We ran HSE12s+SOC on CaIn in Pm-3m and found that its calculated band-gap energy is 0.00 eV.
When Ga7P2Bi2Sb3 in R3m (P = 6 GPa) is calculated with PET-MAD-S 1.6 (machine-learned potential), the average volume per atom is 24.8 Å3/atom.
We ran r2SCAN+rVV10 on CO2-III in Cmce (P = 4 GPa) and found that its conduction-band effective mass is 1.18 m₀.
When Mo3Ir2Ni in P-6m2 is calculated with r²SCAN, the elastic stiffness c33 is 511.5 GPa, the elastic stiffness c44 is 129.8 GPa, the ν (Hill average) is 0.336, the aggregate compressional wave velocity VP is 5.567 km/s, the polycrystalline transverse sound velocity is 2.767 km/s and the Debye temperature from elastic wave velocities is 381.1 K.
When Zn4P in Pm-3m is calculated with vdW-DF2, the average volume per atom is 26.8 Å3/atom.
We ran PET-OMAD-S (machine-learned potential) on Cd2Pb2SbPAs2 in P1 and found that its frequency of the lowest Γ-point optical mode (negative values denote imaginary frequencies) is 23.86 cm^-1.
We ran HSE on BaSrAg2Au2Sn2Se8 in P2 (+1% (001) biaxial strain) and found that its calculated band-gap energy is 1.14 eV.
When CrAs2 in Pnn2 (at 7.5 GPa) is calculated with HSE, the largest single-site spin moment (m_max) is 2.849 μ_B.
We ran HSE on Li2BeSnSe4 in I-4 (at 1.5 GPa) and found that its a-axis lattice constant is 5.765 angstrom, its lattice parameter c is 10.65 angstrom, its ρ_calc is 4.293 g/cm^3, its ⟨dNN⟩ is 2.332 angstrom, its shortest Sn–neighbor distance in the first coordination shell is 2.527 angstrom and its maximum distance from Sn to its first-shell neighbors is 2.527 angstrom.
We ran r²SCAN on KS8 in C2/m (at 1.5 GPa) and found that its average DOS within approximately ±0.2 eV of the Fermi level is 0.431 states/eV per atom.
When MgHg2ZnTe4 in Pmm2 is calculated with GGA-PBEsol, the conduction-band effective mass is 0.04 m₀.
When Y3Co2In3 in P-62m is calculated with SevenNet-l3i5 (machine-learned potential), the ΔEf is -0.35 eV atom⁻¹.
When CdSnZn2O4 in Pmm2 is calculated with HSE, the calculated band-gap energy is 0.89 eV.
We ran SevenNet-l3i5 (machine-learned potential) on Ir7Al in I4/mmm and found that its ΔEf is -0.23 eV atom⁻¹.
When Ta2NbRu3 in P4/mmm (P = 5 GPa) is calculated with GGA-PBEsol, the average DOS within approximately ±0.2 eV of the Fermi level is 0.777 states/eV per atom.
We ran r²SCAN on BaAgCrTe3 in P21/m (AFM stacking of FM (010) layers) and found that its calculated band-gap energy is 0.38 eV.
When MgRh6Ni in C2/m is calculated with DFT-LDA, the net spin moment is 0.00 μ_B/atom.
We ran HSE on Ni7Co in R-3m (lattice parameters set to Fe7Co values) and found that its calculated band-gap energy is 0.00 eV.
We ran r²SCAN on delafossite CuMnO2 in R-3m and found that its net spin moment is 1.00 μ_B/atom.
We ran HSE on NaNbO3 in P4mm (under +1.8% shear between [001] and [110]) and found that its calculated direct band gap is 4.303 eV, its E(ε) − E(0) is 0.330 meV/atom and its shear stress τ is 0.732 GPa. In experiments on unstrained NaNbO3 (Pbcm), the smallest direct gap is 4.45 eV (295 K, spectroscopic ellipsometry).
We ran PBE0 on anatase TiO2 in I41/amd (-3% biaxial strain in the (001) plane) and found that its calculated direct band gap is 5.078 eV. In the lab, unstrained TiO2 (anatase, I41/amd) shows a smallest direct gap of 3.5 eV.
We ran GGA-PBEsol on KYHfTiO6 in F-43m (remark: doubtful) and found that its harmonic average of the effective mass of holes over crystal directions is 1.199 m₀.
We ran GGA-PBEsol on Ag2MnSiSe4 in I-4 and found that its net spin moment is 0.00 μ_B/atom.
We ran HSE on Cs2Cu2HfSe4 in P2 (C222 ordering, 50% unlike pairs) and found that its a-axis lattice constant is 5.989 angstrom, its b is 5.823 angstrom, its lattice parameter c is 8.031 angstrom, its ρ_calc is 5.671 g/cm^3 and its ⟨dNN⟩ is 2.775 angstrom.
We ran SCAN on PdNiInSn in P4mm and found that its average DOS within approximately ±0.2 eV of the Fermi level is 0.370 states/eV per atom and its ⟨vF⟩ is 6.688 10⁵ m/s.
When Ni9GeSb2 in P4/mmm is calculated with PBEsol+DMFT, the long-time d-shell moment in the paramagnet (maximum over sites) is 0.097 μ_B, the largest instantaneous d-electron local moment is 1.014 μ_B and the ratio of the quasiparticle effective mass to the band mass is 1.448.
When CoAuAgSn2 in P3m1 (spins alternating (0001) planes) is calculated with GGA-PBEsol, the net spin moment is 0.00 μ_B/atom.
When C4H20Cl6Ir2O6 in P-1 (at 4 GPa) is calculated with rVV10 (remark: doubtful), the harmonic average of the effective mass of holes over crystal directions is 5.165 m₀.
We ran HSE on GeSi4 in I41/amd and found that its average volume per atom is 20.6 Å3/atom.
We ran r²SCAN on Sn6AlGa2N3 in C2/m and found that its ΔEf is 0.45 eV atom⁻¹.
When CdSc2SnO6 in R3 (uniaxial strain ∥ [0001]: +0.5%) is calculated with GLLB-SC, the calculated band-gap energy is 4.93 eV.
We ran GGA-PBEsol on Hf3PtS4Te4 in R3m and found that its average DOS within approximately ±0.4 eV of the Fermi level is 0.221 states/eV per atom.